Calculated properties

| Compound | Symmetry | System | Method | Result | lab value |
|---|---|---|---|---|---|
| Ca3RhC4 | C2/m | (001) surface | r2SCAN | workfunction 2.41 eV | - |
| GdScS₃ | Pnma, #62 | - | HSE06 | calculated energy band gap 2.80 eV | band gap 2.1 eV (optical band gap) |
| Ga₂AlN₃ | Cmc2₁, #36 | - | r2SCAN+rVV10 | total magnetic moment per atom 0.00 μB/atom | - |
| Hg2ZnSe3 | Cc | - | r2SCAN+rVV10 | volume 26.6 Å3/atom | - |
| HfTiNi₆ | P6₃/mmc, #194 | - | r2SCAN | calculated energy band gap 0.00 eV | - |
| MgHf₂N₃ | Pnma, #62 | (102) slab | r2SCAN | workfunction 2.15 eV | - |
| SrCu₉Ge₄ | I4/mcm, #140 | - | r2SCAN | volume 14.3 Å3/atom | volume 14.55 Å³/atom (diffraction) |
| vanadium (V) | Pm-3n, #223 | - | r2SCAN+rVV10 | calculated energy band gap 0.00 eV | V (Im-3m): band gap 0 eV (a metal, no gap) |